1. MgO in Fm-3m, (001) surface, 8.4 Å film: PBE E_vac − E_CBM 1.60 eV; vs measured: MgO (Fm-3m): electron affinity 1 eV
2. TiHf2S6 in C2/m, nanosheet, layer count 1: r²SCAN VBM depth below vacuum 6.46 eV
3. Ba3P4 in Cc, neutral interstitial hydrogen, 28-site supercell, μ_P at the P-rich limit: PBE formation enthalpy 0.65 eV
4. Ru2GeSi in P21, (001) surface, 14.5 Å film: PBE mean nearest-neighbor separation 2.415 Å, film thickness (nucleus to nucleus) 13.57 Å, smallest interatomic separation 2.335 Å
5. In2PAs in P3m1, (11-20) surface, 10.7 Å film: HSE03 VBM depth below vacuum 5.42 eV
6. SnNiAg2 (100) surface in P4/nmm, 4.2 Å thick film: r²SCAN mean nearest-neighbor separation 2.626 Å, film thickness (nucleus to nucleus) 2.494 Å, smallest interatomic separation 2.523 Å
7. TiSiN2O in Cc: PBE polycrystalline shear modulus in the Voigt-Reuss-Hill approximation 45.68 GPa, isotropic Young's modulus in the Voigt–Reuss–Hill (VRH) scheme 120.7 GPa, highest Γ-point phonon frequency of the simulation cell 930.9 1/cm, Voigt-Reuss-Hill Poisson ratio ν_VRH 0.321, longitudinal acoustic velocity (polycrystalline average) 7.909 km s⁻¹, polycrystalline transverse sound velocity 4.062 km s⁻¹
8. Ta (tantalum) in Im-3m, (001) slab, 11.5 Å thick film: LDA (VWN) (remark: doubtful: it includes the strain energy of another functional's geometry) surface energy σ 2.94 J/m²; vs measured: Ta (bcc, Im-3m): mean surface energy 2.8 J/m²
9. GeCSi6 in Cm: PBEsol electronic DOS in a window of about ±0.2 eV centered on the Fermi energy 0.039 states/eV per atom
10. PdSe2 in Pa-3: SevenNet-0 (machine-learned potential) average volume per atom 20.3 Å^3/atom; vs measured: PdSe2 (Pbca): volume 21.20 Å³/atom (diffraction)
11. SnSi7 (010) surface in Cmm2, H-terminated 4.8 Å slab: PBEsol VBM depth below vacuum 4.73 eV
12. TaMoSSe3 in P3m1, As substituting for Se (site 2 of 3), 1 in 12: PBE+D3(BJ) substitution energy E_sub 1.29 eV